crystal; symmetry; theory; remark; atomic volume [Å³/atom]; measured
Mn3Ta2O8; I41/a; revPBE+D3; D3 may have made this false; 12; volume = 11.81 Å³/atom (100 K, diffraction)
tetragonal TlSe; I4/mcm; SCAN; -; 29; volume = 28.02 Å³/atom (diffraction)
Ba2GdInTe5; Cmc21; r2SCAN+D4; -; 37; volume = 35.32 Å³/atom (153 K, diffraction)
orthorhombic LiGaS2; -; BLYP; -; 21; volume = 19.90 Å³/atom (diffraction)